DFT results

tetragonal P$_{2}$O$_{2}$Te [I4/mmm, tetragonal] | LDA | calculated E$_{g}$ 0.00 eV
rhombohedral InAl$_{3}$As$_{2}$Sb$_{2}$ [R3m, rhombohedral] | HSE12s | calculated E$_{g}$ 1.13 eV
monoclinic Na$_{5}$H$_{4}$F [C2/m, monoclinic] | HSE06 | calculated E$_{g}$ 5.04 eV
rhombohedral In$_{3}$AlP$_{4}$ [R3m, rhombohedral] | DD-r²SCANH+SOC | calculated E$_{g}$ 2.02 eV; vs experimental value: In3AlP4 (alloy, P63mc): band gap = 2.05 eV (nanostructure, 300 K, cathodoluminescence)
Mg2GeSiAs4 [I-4] | CAM-B3LYP | calculated E$_{g}$ 4.40 eV
orthorhombic Hg$_{4}$S$_{2}$SeTe [Amm2, orthorhombic] | vdW-DF-C09 | calculated E$_{g}$ 0.00 eV
orthorhombic GaB$_{4}$N$_{4}$Sb [Imm2, orthorhombic] | r²SCAN+SOC | calculated E$_{g}$ 0.00 eV
hexagonal Ga$_{2}$Sb [P6$_{3}$/mmc, hexagonal] | PBEsol | calculated E$_{g}$ 0.00 eV
orthorhombic Sr$_{2}$CuRuFe$_{2}$Si$_{4}$ [C222, orthorhombic] | HSE06 | calculated E$_{g}$ 0.00 eV
orthorhombic Au$_{4}$Al$_{3}$ [Immm, orthorhombic], in the Pd$_{4}$Al$_{3}$ lattice | r2SCAN | calculated E$_{g}$ 0.00 eV
tetragonal OBr$_{2}$ [I4$_{1}$/amd, tetragonal] | HISS | calculated E$_{g}$ 2.41 eV
bronze-phase TiO$_{2}$ | HSE06 | calculated E$_{g}$ 4.38 eV; vs experimental value: band gap = 3.0 eV (TiO2 (B), n-type)
tetragonal TaCuAl [I4mm, tetragonal] | HSE06 | calculated E$_{g}$ 0.00 eV
BaSnO3 [C2/m], on the lattice of PbSnO3 | r²SCANh+SOC | calculated E$_{g}$ 3.95 eV; vs experimental value: unstrained BaSnO3 (cubic perovskite, Pm-3m): band gap = 3.17 eV (single crystal, 5 K, optical absorption)
trigonal TiSeTe [P3m1, trigonal] | HSE06 | calculated E$_{g}$ 0.00 eV
orthorhombic Y$_{2}$ZrP$_{3}$ [Fmmm, orthorhombic] | HISS | calculated E$_{g}$ 0.00 eV